Calculated properties

| formula | space group | system | theory | remark | result | observed |
|---|---|---|---|---|---|---|
| ordered Cd₀.₅Zn₀.₅Se | Cm, monoclinic | -2.4% biaxial strain in the (001) plane, other dimensions held | PBEsol | - | mean NN distance 2.455 angstrom; minimum first-shell coordination distance d_min of Se 2.401 angstrom; maximum first-shell bond length around selenium 2.602 angstrom | - |
| MnAu | Pm3̄m, cubic | +0.5% uniaxial strain along [001] | PBE | - | magnetic moment 0.00 μ_B/atom | - |
| MoSeS | C2/m, monoclinic | +2% biaxial strain in the (100) plane | r2SCAN+D3(BJ) | - | a-axis length 25.85 angstrom; cell length b 3.299 angstrom; cell length c 5.703 angstrom; density ρ 5.771 g/cm3; mean NN distance 2.455 angstrom; minimum first-shell coordination distance d_min of Mo 2.411 angstrom | - |
| Ca₄Cr₆CoO₁₆ | I4̄m2, tetragonal | - | r²SCAN | - | maximum atom-resolved spin moment 3.380 Bohr magnetons | - |
| ordered Ga₀.₄Al₀.₆Sb₀.₄As₀.₆ | Cm, monoclinic | - | PBE | - | hole effective mass (harmonic mean over directions) 0.109 m₀ | - |
| SC16 AlAs | - | - | GFN1-xTB (tight binding) | - | G_VRH 35.46 GPa; Young's modulus (Voigt–Reuss–Hill average) 90.43 GPa; C11 115.6 GPa; C12 42.76 GPa; C44 34.83 GPa; Poisson's ratio from the Hill-averaged bulk and shear moduli 0.275 | AlAs (F-43m): shear modulus = 42.4 GPa, Young's modulus = 116 GPa; AlAs (zincblende, F-43m): Poisson's ratio = 0.26 |
| PbHgSSe | P3m1, trigonal | - | HSEsol | - | computed band gap 0.93 eV | - |
| Sb₂S₃ | C2/m, monoclinic | -3% biaxial strain in the (001) plane | PBE+D3(BJ) | doubtful | average ε∞ 13.39; directionally averaged long-wavelength refractive index 3.659 | unstrained Sb2S3 (amorphous): refractive index = 2.943 (at 800 nm, ellipsometry); unstrained Sb2S3 (phase not stated): electronic permittivity = 9.5 (single crystal, along c, 90 K, far-infrared reflectivity) |
| Ti₂PtPdSi₄ | Pm, monoclinic | - | MACE-MPA-0 (machine-learned potential) | doubtful: it relaxed to a cell whose proportions differ from the given one's by over 8% | compression modulus 110 GPa | - |
| ordered MgSe₀.₂₅Te₀.₇₅ | P3m1, trigonal | +1.5% biaxial strain in the (0001) plane | HSE06@PBE | - | computed min. direct gap 2.722 eV | - |
| CdTe | P6₄22, hexagonal | -2% uniaxial strain along [0001] | Stillinger-Weber (force field) | - | atomic volume 32.3 Å³ per atom | unstrained CdTe (F-43m): volume = 34.01 Å³/atom (diffraction) |
| Lu₂O₂Se | P3̄m1, trigonal | - | PBEsol | - | density ρ 9.640 g/cm3; mean NN distance 2.349 angstrom; a-axis length 3.716 angstrom; cell length c 6.639 angstrom | a = 3.741 Å (single crystal, 100 K, single-crystal X-ray diffraction) |